Calculations on a (0001)-oriented film of Cu2IrMg4 (around 14 Å in thickness, indices relative to the ordered structure's axes, outermost Mg exchanged for Al) with DFT-PBEsol yield a work function Φ of 4.43 eV.
With DFT-r2SCAN, we obtain for the neutral Ga_In defect (site 3 of 3) in triclinic GaIn6P7 (space group P1) (28 atoms per supercell) an average nearest-neighbor outward relaxation at the defect site of -0.144 angstrom and a largest displacement of a host atom of 0.149 angstrom.
Calculations on the (100) face of tetragonal BaCuSi (space group P4/nmm) (4.2 Å thick layer) with rVV10 (remark: doubtful) yield an average DOS within approximately ±0.2 eV of the Fermi level of 0.630 states/eV per atom.
Calculations on monoclinic AlGaMgTe4 (space group C2) with MACE-MPA-0+D3(BJ) (machine-learned potential) yield an E_mix (ref. MgGa2Te4 and MgAl2Te4, both I-4) of 0.431 meV atom⁻¹.
With DFT-HSE06, we obtain for the (010) face of orthorhombic CuGeTi (space group Pnma) (3.8 Å thick layer) (remark: doubtful: it includes the strain energy of another functional's geometry) a surface energy of 1.58 J m⁻².
With DFT-PBEsol, we obtain for monoclinic Cu2FeGaS4 (space group C2) (remark: doubtful: it relaxed to a cell whose proportions differ from the given one's by over 8%) a cell volume per atom of 18.1 Å3/atom.
Calculations on Bi substituting for Sb (site 1 of 2) in MnCoSb (space group Fm-3m) (1 in 8) with DFT-PBEsol yield an average DOS within approximately ±0.4 eV of the Fermi level of 0.476 states/eV per atom, an electron spin polarization in an energy window around E_F of 16.06 %, a total magnetic moment per cell of 29.99 μ_B and a maximum spin magnetic moment on a single atom of 3.535 μ_B.
Calculations on the Pt_Pd defect (next to 4 Mg and 8 Pd) in tetragonal CoMgPd6 (space group P4/mmm) (on 1 of 24 sublattice sites) with BEEF-vdW yield an average DOS within approximately ±0.4 eV of the Fermi level of 1.062 states/eV per atom, an electron spin polarization in an energy window around E_F of -34.78 %, a total magnetic moment per cell of 12.3 μ_B and a maximum spin magnetic moment on a single atom of 2.011 μ_B.
Calculations on Mg4LaCePtCu (space group Amm2) with DFT-PBEsol yield an average DOS within approximately ±0.4 eV of the Fermi level of 1.562 states/eV per atom, an electron spin polarization in an energy window around E_F of 40.54 %, a maximum spin magnetic moment on a single atom of 0.656 μ_B and an E_mix (ref. Mg4La2PtCu and Mg4Ce2PtCu, both Amm2) of -3.940 meV atom⁻¹.
Calculations on the neutral V_Y defect in tetragonal Ga9ScY2 (space group P4/mmm) (48-atom supercell, referenced to the pure elements) with DFT-PBEsol yield a formation energy E_f of 2.99 eV.
Calculations on the (110) surface of MgZrZn2 (space group P4/mmm) (6.5 Å film) with r2SCAN+SOC yield a surface energy of 1.32 J m⁻².
With PBEsol+D3(BJ), we obtain for the (100) surface of SnGe4C (space group I-4m2) (7.6 Å film, hydrogen-capped) a work function Φ of 4.03 eV.
Calculations on the (001) face of FeO4V-IV (7.1 Å thick layer) with HISS (remark: not the ground state) yield an ionisation energy of 8.15 eV.
With DFT-r2SCAN, we obtain for the neutral Li_Te defect in a sheet of I6Li2Te (63 atoms per supercell) a total magnetic moment per cell of 3 μ_B and a maximum spin magnetic moment on a single atom of 0.206 μ_B.
With DFT (LDA), we obtain for the (100) surface of Ba2Si3O8 (space group P21/c) (12.4 Å film) an ionisation energy of 5.59 eV.
With DFT-HSE06, we obtain for a neutral Li interstitial in GaB4P5 (space group R3m) (30-atom cell) an average DOS within approximately ±0.4 eV of the Fermi level of 0.125 states/eV per atom.
With DFT-r2SCAN, we obtain for Cl substituting for Se (next to 1 Nb and 2 Ti) in a sheet of Nb2TiSe6 (1 in 18) an average DOS within approximately ±0.4 eV of the Fermi level of 0.369 states/eV per atom.
Calculations on the (100) surface of CaPd2Zn2 (space group I4/mmm) (8.2 Å film) with DFT-r2SCAN yield a mean nearest-neighbour (NN) spacing of 2.602 angstrom, a slab thickness d between the centres of the outermost atoms of 6.470 angstrom and a min. internuclear distance of 2.464 angstrom.
Calculations on the (110) surface of YAuAgIn (space group F-43m) (4.9 Å film) with DFT-HSE06 yield an average DOS within approximately ±0.2 eV of the Fermi level of 0.406 states/eV per atom.
With EAM (force field), we obtain for hexagonal Cu7Ni2 (space group P-62m) a Hill-averaged shear modulus G_H of 37.58 GPa, a Young's modulus E in the Hill approximation of 103.0 GPa, an elastic tensor component C11 of 196.2 GPa, an elastic tensor component C12 of 102.2 GPa, an elastic tensor component C13 of 85.75 GPa and an elastic tensor component C33 of 265.6 GPa.
With HSEsol, we obtain for the (001) face of tetragonal CdSe (space group P42/mnm) (4.3 Å thick layer) an ionisation energy of 6.60 eV. Experimentally, CdSe (P63mc) has an ionisation energy of 6.6 eV (photoemission threshold).
With HSE06+D3(BJ), we obtain for the Br_Se defect (site 1 of 8) in triclinic Hf3S2Se8Ta2 (space group P1) (on 1 of 16 sublattice sites) an average DOS within approximately ±0.4 eV of the Fermi level of 0.144 states/eV per atom.
With DFT-HSE06, we obtain for monoclinic ordered Sn0.5Ge0.5O2 (space group C2/m) a theoretical electronic band gap of 4.09 eV.
Calculations on the W_Mo defect (next to 4 Mo and 12 Ru) in rhombohedral Mo3Ru7Ti3 (space group R3m) (on 1 of 12 sublattice sites) with DFT-PBEsol yield an average DOS within approximately ±0.4 eV of the Fermi level of 1.193 states/eV per atom.